crystal & theory & incompressibility [GPa] & lab value \\
\hline
chalcopyrite-type ZnGeP2 & vdW-DF2, under hydrostatic pressure & 59 & bulk modulus = 79 GPa (energy-dispersive x-ray diffraction in a diamond anvil cell) \\